formula, space group, case, method, remark, result, measured
orthorhombic SrCaZnAs₂, Cmc2₁, -, OFR2, doubtful, conduction-band effective mass 0.14 m_e, -
TiNi2In, Fm-3m, -, TM, -, formation energy per atom -0.39 eV atom⁻¹, "formation enthalpy -114 kJ/mol (298 K, direct reaction calorimetry)"
trigonal ordered GaAs₀.₅Sb₀.₅, P3m1, +2.4% axial strain along [112̄0] at fixed cross-section, r2SCAN, without LO-TO splitting, top zone-centre optical mode 251 cm^-1, -
HfS, I41md, -, r2SCAN, -, ΔE relative to P6̄m2 26.23 meV atom⁻¹, -
K5H4F, Immm, -, PBEsol+D3, -, formation energy per atom -0.86 eV atom⁻¹, -
hexagonal FeCo₄Mn, P6/mmm, -, r2SCAN, doubtful, average volume per atom 11.7 Å³ per atom, -
cubic Mn₂FeSn, F4̄3m, -, r2SCAN+rVV10, -, average volume per atom 14.7 Å³ per atom, -
orthorhombic Sn₇C, Pmm2, uniaxial strain ∥ [001]: +1.5%, LDA, without LO-TO splitting, top zone-centre optical mode 503 cm^-1, -
orthorhombic La₂AuAg₃, Pmm2, 4 GPa, OFR2, -, theoretical bandgap 0.00 eV, -
monoclinic Ba₂SrPbS₄, P2/m, -, PBEsol, doubtful, directionally averaged hole effective mass (harmonic mean) 0.552 m_e, -
trigonal FrRb₂H₃, P3̄m1, -, r2SCAN, -, static k value 8.6, -
hexagonal MoAlB₄, P6/mmm, uniaxial strain ∥ [11̄00]: -0.8%, PBEsol, -, theoretical bandgap 0.00 eV, -
cubic Ni₂In, Fd3̄m, fixed Cu₂In cell, HISS, "doubtful: the run may have ended in a false, metastable or unconverged electronic or spin state; without LO-TO splitting", top zone-centre optical mode 302 cm^-1, -
tetragonal WSi, P4/nmm, +2% axial strain along [100] at fixed cross-section, PET-OMAD-S (machine-learned potential), without LO-TO splitting, top zone-centre optical mode 362 cm^-1, -
tetragonal GdAgGa₂Al, I4̄m2, -, PBEsol, -, theoretical bandgap 0.00 eV, -
zinc blende aluminum antimonide, -, uniaxial strain ∥ [111]: -2%, PBEsol, -, average volume per atom 29.0 Å³ per atom, unstrained AlSb (F-43m): volume 28.86 Å³/atom (diffraction)
orthorhombic Sc₃Bi₂S, Immm, -, PET-OMAD-S (machine-learned potential), -, lowest zone-centre optic mode frequency (negative when imaginary) 23.82 cm^-1, -
monoclinic Zr₃NbPd₈, C2/m, -, HSE06, -, formation energy per atom -0.85 eV atom⁻¹, -
Li3Te2, P4mm, -, SCAN, -, average volume per atom 24.7 Å³ per atom, -
cubic WRh₃, Pm3̄m, -, PET-OMat-S (machine-learned potential), -, lowest zone-centre optic mode frequency (negative when imaginary) 94.82 cm^-1, -
tetragonal RuIr, P4/nmm, -, LDA, -, DOS near EF (about ±0.2 eV) 0.856 states/eV per atom; average Fermi velocity 6.619 10⁵ m/s, -
rock-salt HfC, Fm-3m, +0.5% uniaxial strain along [110], rVV10, -, DOS near EF (about ±0.2 eV) 0.141 states/eV per atom; polarization-averaged intraband plasma energy 3.512 eV; directionally averaged resistivity–mean free path product 27.45 10⁻¹⁶ Ω m²; strain energy 0.399 meV atom⁻¹; uniaxial normal stress (compression negative) 2.075 GPa, -
monoclinic ordered KC₂N₂I₀.₅Br₀.₅, C2/m, -, r2SCAN, -, one-third of the trace of the high-frequency dielectric tensor 2.448; mean long-wavelength refractive index 1.565, -
Cu2ZnSiS2Te2, C2, -0.75% biaxial strain in the (001) plane, r2SCAN+D4+SOC, -, strain energy 0.842 meV atom⁻¹; half-trace of the in-plane stress tensor (compression negative) -0.840 GPa, -